silicane (SiH) (P-3m1): theory against experiment

Volume: calculated: DFT (r2SCAN) 17.4 Å³/atom | measured: 17.15 Å³/atom (diffraction)